Calculated properties

PBE0 run on CaZn2N2 [P-3m1, no. 164] finished: calculated direct band gap = 2.52 eV; vs observed: band gap = 1.8 eV (trigonal P-3m1, powder, 300 K, diffuse reflectance)
optB88-vdW run on spinel nickel chromite [Fd-3m, no. 227] finished: E_f = -1.8 eV atom⁻¹; vs observed: formation enthalpy = -1375.7 kJ/mol (cubic, 298 K)
LDA run on zinc-blende ZnSe [F-43m] finished: electronic part of the relative permittivity (εel) = 7.52; vs observed: electronic permittivity = 5.9
r2SCAN+rVV10 run on rhombohedral bismuth triiodide [R-3, no. 148] finished: E_f = -0.5 eV atom⁻¹; vs observed: formation enthalpy = -150 kJ/mol (298 K)
revPBE+D3 run on L12 YPd3 finished: unit-cell parameter a = 4.045 Å; vs observed: a = 4.068 Å (diffraction)
HSE06 run on lithium hydroxide (LiOH) [P4/nmm, no. 129] finished: calculated direct band gap = 5.80 eV
PBE run on brucite magnesium hydroxide finished: unit-cell parameter a = 3.192 Å, c-axis length = 4.831 Å; vs observed: a = 3.14 Å (brucite)
optB88-vdW run on diamond (carbon) (remark: without LO-TO splitting) finished: top zone-centre optical mode = 1288 cm⁻¹; vs observed: highest zone-centre phonon = 1332 cm⁻¹ (diamond, single crystal, Raman)